DFT results

monoclinic ordered Zr0.5Hf0.5O2 (space group P21/c)
functional: PBE0@PBE
computed min. direct gap: 6.441 eV

β-As2Mg3, -1% isotropic strain within the (10-10) plane
functional: PBE
computed min. direct gap: 0.970 eV
experimental value: unstrained As2Mg3 (cubic, Ia-3): band gap = 2.6 eV

orthorhombic HgMgSeTe (space group Pmm2)
functional: HSE06
computed min. direct gap: 1.249 eV

trigonal AlAsGa2P2 (space group P3m1), under uniaxial strain of -1% in the [1-100] direction
functional: PBE
computed min. direct gap: 1.221 eV

wurtzite AlN (space group P63mc), under uniaxial strain of -4.5% in the [11-20] direction
functional: HSE06@PBE
computed min. direct gap: 5.500 eV
experimental value: unstrained AlN (2H, P63mc): band gap = 6.2 eV (direct)

trigonal AsGa6P5 (space group P3m1)
functional: AM05
computed min. direct gap: 1.388 eV

wurtzite ZnSe (space group P63mc), +1% uniaxial strain along [0001]
functional: GW (G0W0@PBE)
computed min. direct gap: 2.378 eV
experimental value: unstrained ZnSe (wurtzite, P63mc): band gap = 2.8 eV

monoclinic F2OSn2 (space group C2/m), -1.6% isotropic strain within the (100) plane
functional: HSE06
computed min. direct gap: 3.317 eV

beta-HgS (space group F-43m)
functional: HSE03
computed min. direct gap: 0.200 eV
experimental value: HgS (F-43m): optical gap = 0.54 eV (film, absorption edge from transmission and reflection)

orthorhombic S5SeSn6 (space group Amm2)
functional: HSE06
computed min. direct gap: 0.351 eV

Ga4S2SeTe, 2D sheet, in-plane strain: +1%, biaxial
functional: PBEsol+D3(BJ)
computed min. direct gap: 1.356 eV

trigonal HfO6Ti2 (space group P-3m1), constrained to the HfZr2O6 lattice
functional: LDA
computed min. direct gap: 1.506 eV

trigonal Br2ClLiNa2 (space group P3m1)
functional: PBEsol
computed min. direct gap: 4.281 eV

hexagonal ordered GaSe0.5S0.5 (space group P63mc), -1.5% isotropic strain within the (0001) plane
functional: r2SCAN+D4
computed min. direct gap: 2.178 eV

trigonal HgTe (space group P3221)
functional: GW (G0W0@PBE)
computed min. direct gap: 1.156 eV
experimental value: HgTe (F-43m): band gap = 0.0 eV (300 K)

orthorhombic Al2CdGa2MgO8 (space group Imm2), under uniaxial strain of -1% in the [100] direction
functional: HSE06@PBE
computed min. direct gap: 4.465 eV

rhombohedral AlBiO6Sc2 (space group R3), -2% isotropic strain within the (0001) plane
functional: HSEsol
computed min. direct gap: 4.081 eV

orthorhombic O6Sc2SrZr (space group Pmc21)
functional: PBEsol
computed min. direct gap: 3.737 eV

LiNbO3-type MgO3Si, under uniaxial strain of -0.8% in the [1-100] direction
functional: HSE06@PBE
computed min. direct gap: 7.576 eV
experimental value: unstrained MgO3Si (enstatite, Pbca): band gap = 8.8 eV (300 K, normal-incidence specular reflectance)

cubic OZn (space group F-43m)
functional: GW (G0W0@PBE)
computed min. direct gap: 1.683 eV
experimental value: band gap = 3.27 eV (zinc blende)

Sc2Te3, sheet
functional: PBEsol
computed min. direct gap: 0.982 eV

trigonal Ba2OTe (space group P3m1), at 1.5 GPa
functional: HSE06@PBE
computed min. direct gap: 1.819 eV
experimental value: Ba2OTe (P4/nmm) at ambient pressure: band gap = 2.93 eV (single crystal, optical absorption edge)

orthorhombic BaHf2O6Sr (space group Imm2), [100], [010] shear strain component = +2.25%
functional: HSE06@PBE
computed min. direct gap: 5.614 eV

MgGe2HfO5 (space group P3m1)
functional: HSEsol
computed min. direct gap: 1.990 eV

orthorhombic NbO5Ta (space group Pmc21), -0.75% isotropic strain within the (001) plane
functional: PBEsol
computed min. direct gap: 2.720 eV

h-BN (space group P63/mmc), -1.2% uniaxial strain along [11-20]
functional: B3LYP
computed min. direct gap: 5.256 eV
experimental value: BN (hexagonal (layered), P63/mmc): smallest direct gap = 6.42 eV (film, 300 K, photocurrent excitation spectroscopy)

orthorhombic PbSSnTe (space group Pmn21)
functional: PBE
computed min. direct gap: 0.735 eV

Ga6Al2TeSe7 (space group P3m1), at 4 GPa
functional: HSE06@PBE
computed min. direct gap: 1.521 eV

cubic FHfN (space group F-43m)
functional: HSE06
computed min. direct gap: 5.596 eV

tetragonal Al2GaInN4 (space group P-42m), [110], [001] shear strain component = +6.75%
functional: HSE06@PBE
computed min. direct gap: 2.985 eV

wurtzite GaN (space group P63mc), +2% biaxial strain in the (0001) plane
functional: PBE0@PBE
computed min. direct gap: 3.577 eV
experimental value: unstrained GaN (wurtzite, P63mc): band gap = 3.4 eV (at Γ)

cubic Ag3I4Na (space group P-43m), +1.5% isotropic strain within the (001) plane
functional: GFN1-xTB (tight binding)
computed min. direct gap: 2.837 eV